Computed values

Ba2Mg3Al in R-3m by LDA → volume 29.0 Å³ per atom [experimental value: Ba2Mg3Al (P63/mmc): volume 29.41 Å³/atom (293 K, diffraction)]
CdSc2SeTe3 in P1 by PET-OMat-S (machine-learned potential) → volume 36.3 Å³ per atom
Co2Ni2GaHg3 in Fmmm by PBEsol → volume 14.0 Å³ per atom
W3Ta8Mo in Immm, 16 GPa by r²SCAN+SOC → volume 16.1 Å³ per atom
TiZn2Ga in P4/mmm by PBEsol → volume 14.4 Å³ per atom
Mg2Zn2S3Te in Amm2, 4 GPa by r2SCAN → volume 22.0 Å³ per atom
Mg2EuAs2 in P-3m1 by PBEsol → volume 23.4 Å³ per atom
V9Ti2Re in Cmmm, +3% biaxial strain in the (010) plane by r2SCAN → volume 14.2 Å³ per atom